Simulation summary

Formula & Space group & System & Functional & Result & observed \\
\hline
osmium (Os) & P6$_3$/mmc, #194 & - & AM05 & aggregate shear modulus 289 GPa; orientation-averaged Young's modulus 713 GPa; Poisson's ratio (polycrystalline average) 0.232; second-order elastic constant C$_{11}$ 813 GPa; second-order elastic constant C$_{12}$ 248 GPa; second-order elastic constant C$_{13}$ 241 GPa & shear modulus 275.2 GPa (single crystal, Hill average of measured single-crystal constants), Young's modulus 675.2 GPa (single crystal, Hill average of measured single-crystal constants), Poisson's ratio 0.227 (single crystal, Hill average of measured single-crystal constants), C11 749.5 GPa (single crystal, 300 K), C12 229.9 GPa (single crystal, 300 K), C13 217.8 GPa (single crystal, 300 K) \\
Pb$_3$(B$_3$O$_7$)(NO$_3$) & Pnma, #62 & on the r2SCAN structure & DD-r²SCANH with spin-orbit coupling & computed band gap 5.56 eV & - \\
C14 ScMn$_2$ & P6$_3$/mmc, #194 & - & HSEsol & atomic volume 18.4 A^3/atom & - \\
Nd2Ti2O7 & P21 & - & GGA-PBEsol & static dielectric constant ε$_0$ 37.4 & static permittivity 36.5 (ceramic, at 9.1 GHz) \\
BaFe$_2$Se$_3$ & Pnma, #62 & - & LAK & atomic volume 27.0 A^3/atom & volume 25.21 Å³/atom (300 K, diffraction) \\
Ba$_6$BiB$_3$S$_{12}$ & P2$_1$/c, #14 & - & r²SCANh & cell length a 12.987 angstrom; b lattice parameter 21.218 angstrom; cell parameter along the c axis 8.481 angstrom; β angle 101.85 degrees & - \\
demicheleite-(Br) (bismuth thiobromide) & - & - & optB86b-vdW & cell length a 8.207 angstrom; b lattice parameter 4.061 angstrom; cell parameter along the c axis 9.825 angstrom & a = 8.02, b = 4.01, c = 9.7 Å (diffraction, on the paper's own axes) \\
1T-platinum disulphide & - & on the r2SCAN+rVV10 structure & HSE06 with spin-orbit coupling & computed E$_g$ (direct) 1.69 eV & - \\
wurtzite magnesium telluride & - & - & GGA-PBEsol & cell length a 4.562 angstrom; cell parameter along the c axis 7.410 angstrom & a = 4.529 Å (wurtzite) \\
CdCl2-type nickelous iodide & - & - & r²SCAN+U+rVV10 & E$_{form}$ -0.28 eV/atom & formation enthalpy -96.4 kJ/mol, or -0.333 eV per atom (at 298 K, from a review of thermodynamic data) \\
monoclinic hafnium(IV) oxide & P2$_1$/c, #14 & - & HSE & computed band gap 5.68 eV & band gap 5.7 eV (monoclinic) \\
wurtzite ZnO & P63mc & - & r²SCAN0 & T$_{Debye}$ 420 K & Debye temperature 416 K (wurtzite, calorimetric, low-temperature limit) \\